Computed values

We ran EAM (force field) on L10 AuCu (P4/mmm) (-1% biaxial strain in the (001) plane) (remark: without LO-TO splitting) and found that its top zone-centre optical mode is 214 1/cm. We ran PET-OMAD-S+D3(BJ) (machine-learned potential) on Zn7S4Se3 (R3m) (remark: without LO-TO splitting) and found that its top zone-centre optical mode is 344 1/cm. When zinc-blende GaSb (F-43m) is calculated with revPBE+D3(BJ) (remark: without LO-TO splitting), the top zone-centre optical mode is 230 1/cm. When GaSb (F-43m) is measured, the highest zone-centre phonon is 226 cm⁻¹ (by Raman scattering, on a bulk sample). When trigonal ordered In0.5Ga0.5As (P3m1) is calculated with GGA-PBEsol (remark: without LO-TO splitting), the top zone-centre optical mode is 245 1/cm. We ran GGA-PBEsol on orthorhombic ordered Sc0.6In0.4N (Immm) (remark: without LO-TO splitting) and found that its top zone-centre optical mode is 603 1/cm. We ran SevenNet-l3i5 (machine-learned potential) on Cu2Zn3O5 (Imm2) (remark: without LO-TO splitting) and found that its top zone-centre optical mode is 477 1/cm. When cubic perovskite LAO (+1.6% (001) biaxial strain) is calculated with CHGNet 0.3.0 (machine-learned potential) (remark: without LO-TO splitting), the top zone-centre optical mode is 639 1/cm. We ran GGA-PBEsol on orthorhombic titania (Pnma) (-1.5% (001) biaxial strain) (remark: without LO-TO splitting) and found that its top zone-centre optical mode is 1011 1/cm. In experiments on unstrained TiO2 (P42/mnm), the highest zone-centre phonon is 828 cm⁻¹ (300 K, polarised Raman). We ran SevenNet-0 (machine-learned potential) on orthorhombic Ti2Nb3C2N3 (Amm2) (remark: without LO-TO splitting) and found that its top zone-centre optical mode is 575 1/cm. When GaAlP2 (R3m) is calculated with GGA-PBE (remark: without LO-TO splitting), the top zone-centre optical mode is 426 1/cm. We ran PET-MAD-S 1.6 (machine-learned potential) on HfZrNbN3 (P3m1) (remark: without LO-TO splitting) and found that its top zone-centre optical mode is 522 1/cm. We ran GGA-PBEsol on trigonal AgCuAl (P3m1) (pressure: 6 GPa) (remark: without LO-TO splitting) and found that its top zone-centre optical mode is 322 1/cm.